Calculations on BaS (Fm-3m) (on the lattice of SrS) with HSE06@PBE yield a computed Eg of 2.55 eV. When unstrained BaS (NaCl type, Fm-3m) is measured, the band gap is 3.81 eV (single crystal, 2 K, indirect, X conduction band to Gamma valence band).

Calculations on rock-salt CaS (Fm-3m) (-0.8% biaxial strain in the (111) plane) with LDA yield a V/N of 21.3 Å^3/atom. Measurements on unstrained CaS (Fm-3m) find a volume of 23.03 Å³/atom (diffraction).

With PBEsol+D3(BJ), we obtain for B4Sb3P (P-43m, #215) a directionally averaged hole effective mass (harmonic mean) of 0.351 m_0.

With SCAN, we obtain for ScLiS2 (P3m1) (remark: doubtful: it includes the strain energy of another functional's geometry) a formation enthalpy of -2.05 eV/atom.

Calculations on rock-salt HfC (Fm-3m) (-3% uniaxial strain along [001]) with PET-OMAD-S (machine-learned potential) yield an energy difference ΔE with respect to the unstrained lattice of 18.71 meV atom⁻¹ and a uniaxial tensile stress (negative in compression) of -17.30 GPa.

With PBEsol, we obtain for HfNbC2 (P4/mmm, #123) a Voigt–Reuss–Hill shear modulus of 210.9 GPa, an aggregate Young's modulus Y (VRH) of 508.4 GPa, a maximum zone-centre vibrational frequency of the computational cell of 634.8 1/cm, a Voigt-Reuss-Hill Poisson ratio ν_VRH of 0.205, a longitudinal sound velocity vl (polycrystalline) of 7.324 km/s and a polycrystalline transverse sound velocity of 4.460 km/s.

Calculations on RuOsAl2 (P4/mmm, #123) with LAK yield an electronic DOS in a window of about ±0.4 eV centered on the Fermi energy of 0.685 states/eV per atom and a ΔE_mix vs. Pm-3m OsAl and Pm-3m RuAl of 0.923 meV atom⁻¹.

Calculations on YGaN2 (P3m1, #156) with mBJ yield a computed minimum direct energy gap of 2.526 eV.

With PBE, we obtain for rock-salt HfB (remark: without LO-TO splitting) a maximum zone-center phonon frequency (no LO-TO splitting) of 454 1/cm.

With LDA, we obtain for Hf2CN (P4/mmm, #123) an electronic DOS in a window of about ±0.4 eV centered on the Fermi energy of 0.218 states/eV per atom.

Calculations on NaCl-type BaTe (1 GPa) with HSE06@PBE yield a computed minimum direct energy gap of 2.506 eV.

Calculations on NiGa (Pm-3m, #221) (in the unit cell of RuGa) with PBEsol yield an elastic constant C44 of 45.18 GPa, a largest atomic spin magnetic moment of 0.000 μ_B, an isotropically averaged Drude plasma energy of 6.617 eV, a ⟨ρλ⟩ (orientational average) of 7.526 10⁻¹⁶ Ω m², a Voigt-Reuss-Hill Poisson ratio ν_VRH of 0.358 and a longitudinal sound velocity vl (polycrystalline) of 3.990 km/s.

Calculations on TaMo2CN2 (P-6m2, #187) with r2SCAN yield an electronic DOS in a window of about ±0.2 eV centered on the Fermi energy of 0.298 states/eV per atom.

With PET-OMAD-S (machine-learned potential), we obtain for Ba3MgS4 (Pm-3m, #221) a Voigt–Reuss–Hill shear modulus of 26.83 GPa, an aggregate Young's modulus Y (VRH) of 67.96 GPa, a maximum zone-centre vibrational frequency of the computational cell of 213.8 1/cm, a Voigt-Reuss-Hill Poisson ratio ν_VRH of 0.266, a longitudinal sound velocity vl (polycrystalline) of 4.588 km/s and a polycrystalline transverse sound velocity of 2.589 km/s.

With LDA, we obtain for RuAu (P-6m2) a V/N of 14.8 Å^3/atom.

Calculations on TiCuAl (F-43m, #216) with SevenNet-0 (machine-learned potential) yield an incompressibility of 107 GPa.